{"compound": "AuPt5", "space_group": "P-62m, No. 189", "method": "EAM (force field)", "cell volume per atom [Å³ per atom]": 15}
{"compound": "Ag4Br3I", "space_group": "Pm-3m", "method": "r2SCAN+SOC", "cell volume per atom [Å³ per atom]": 25}
{"compound": "Cd4SSe3", "space_group": "Cm, No. 8", "method": "r2SCAN meta-GGA", "cell volume per atom [Å³ per atom]": 28}
{"compound": "ferroelectric LiO3Ta", "space_group": "R3c, No. 161", "system": "pressurized to 5 GPa", "method": "PET-OMat-S (machine-learned potential)", "cell volume per atom [Å³ per atom]": 10, "experimental value": "LiO3Ta (R3c) at ambient pressure: volume 10.57 Å³/atom (293 K, diffraction)"}